Task: estimate the PW91 result for Pb2BiTaO6 (space group Fm-3m).
Answer: cell volume per atom 15.8 A^3/atom

Task: estimate the WC result for Ge4 Ni3 Pt1 (space group Pmc2$_1$, orthorhombic) (+4.5% [100] uniaxial strain).
Answer: cell volume per atom 14.2 A^3/atom

Q: What does DFT-r2SCAN give for Ag2 S1 (space group Cmcm, orthorhombic) (-1.5% biaxial strain parallel to (001))?
A: The cell volume per atom is 20.2 A^3/atom.
Measurements on unstrained Ag2 S1 (P21/c) find a volume of 18.95 Å³/atom (diffraction).

Task: estimate the MACE-MPA-0 (machine-learned potential) result for Al1 N4 Y3 (space group R-3m, rhombohedral).
Answer: cell volume per atom 13.2 A^3/atom

Task: estimate the DFT (LDA) result for Bi4 I1 O4 Sb1 (space group C2/m, monoclinic).
Answer: cell volume per atom 20.2 A^3/atom

Task: estimate the DFT (LDA) result for Hf1 Nb3 Se8 (space group P-4m2, tetragonal) (under 1 GPa pressure).
Answer: cell volume per atom 20.8 A^3/atom

Task: estimate the PET-OMat-S+D3(BJ) (machine-learned potential) result for Mo1 S1 Se1 (space group P-6m2, hexagonal) (-0.75% biaxial strain parallel to (0001)).
Answer: cell volume per atom 18.3 A^3/atom

Q: What does PET-MAD-S 1.6 (machine-learned potential) give for O4 Si1 Ti1 (space group Cmmm, orthorhombic)?
A: The cell volume per atom is 9.1 A^3/atom.